Computed values

formula	space group	system	functional	remark	volume [Å3/atom]	experiment
epsilon-TaN	P6̄2m, No. 189	+3% axial strain in the [11̄00] direction	PBEsol	-	11.4	unstrained TaN (P-62m): volume = 11.34 Å³/atom (diffraction)
cubic CaSiO₃ perovskite	Pm3̄m, No. 221	-3% axial strain in the [001] direction	r²SCAN	-	9.0	unstrained CaSiO3 (P-1): volume = 13.23 Å³/atom (diffraction)
As1 Ga2 Sb1	Fdd2, No. 43	ordered I4̄ structure	SevenNet-0 (machine-learned potential)	-	26.7	-
Hf1 Se3 Sr1	I4/mcm, No. 140	-	r²SCAN	-	26.8	-
Al2 Mg1 Si1 Zn1	I4mm, No. 107	+1% axial strain in the [110] direction	r2SCAN+D4	-	17.5	-
Co2 Cu3 Zr3	P6̄2m, No. 189	-1.5% axial strain in the [0001] direction	PET-MAD-S 1.6 (machine-learned potential)	-	15.5	-
Be2 N3 Sb1	Cmc2₁, No. 36	-	r²SCAN	-	9.7	-
SnSTe	Pm	Pm order with 63% unlike pairs	rev-vdW-DF2	-	27.6	-
Co3 Pu4 Y1	I4/mcm, No. 140	-	PBEsol	doubtful	19.0	-
Mn2Li3Au3	Pmmm	-	SOGGA11	not the ground state; doubtful: it relaxed to a cell whose proportions differ from the given one's by over 8%	15.1	-
S4 Se1 Ti1	P2/m, No. 10	under biaxial strain of -3.6% in the (100) plane	HSE06+D3	-	19.3	-
Al3 In1 N4	Pm, No. 6	under biaxial strain of +3% in the (001) plane	PBEsol	-	12.1	-
Ge2 Li1 P3	Imm2, No. 44	-	PET-OMAD-S (machine-learned potential)	-	20.1	-
Al2 Co1 Cu1 Rh2 Ti2	P4̄m2, No. 115	-	HSE06	-	13.6	-
Cl6 Li2 Te1	P3̄1m, No. 162	ordered P3̄1m structure with 67% unlike-atom pairs	rev-vdW-DF2	-	23.4	-
C1 Co3 Cu1 Lu1	P6/mmm, No. 191	+1.6% axial strain in the [0001] direction	r²SCAN	-	11.8	-
Ag5Pd5Sn2	Pmmm	Pmmm order with 67% unlike pairs	r²SCAN	-	16.8	-
Li2 Mg1 S4 Si1	I4̄, No. 82	-	PBEsol	-	20.0	-
Ge2 Nb2 Si1 Ti3 Zr1	Amm2, No. 38	-	rSCAN	-	16.7	-
O3 Sn1 Ta1	C2, No. 5	under biaxial strain of +1.6% in the (100) plane	PBEsol	-	17.0	unstrained O3 Sn1 Ta1 (Pm-3m): volume = 11.68 Å³/atom (diffraction)
CsScMnI6	P312	-	CHGNet 0.3.0 (machine-learned potential)	-	48.1	-
LiSc2Ni	P4/mmm	-	MACE-MPA-0 (machine-learned potential)	-	19.0	-
Ba3CaS4	Pm-3m	-	r²SCAN	-	31.0	-
scheelite-type LuVO₄	I4₁/a, No. 88	-	r²SCAN	-	11.4	LuVO4 (I41/amd): volume = 12.80 Å³/atom (298 K, diffraction)
Ca5 In1	C2/m, No. 12	-	r²SCAN	-	37.5	-
Au1 Nb1 Sb3 Ta1	I2₁2₁2₁, No. 24	-	PET-OMat-S (machine-learned potential)	-	21.3	-
Cu1 Pt5	Cmmm, No. 65	-	r²SCAN	-	14.7	-
TiS5	Cmcm	-	r2SCAN+D3(BJ)	-	20.1	-
Gd4 Ge6 Ru7	Im3̄m, No. 229	-	PBE+U	-	17.6	-
As4 Ge1 Sn1 Zn2	Ama2, No. 40	-	PBEsol	-	23.8	-
Al4 As2 Ga1 Sb3	I4̄m2, No. 119	under biaxial strain of -1.5% in the (001) plane	PET-OMat-S+D3(BJ) (machine-learned potential)	-	26.1	-
Fe1 La2 O4	I4/mmm, No. 139	-	r²SCAN	-	13.6	-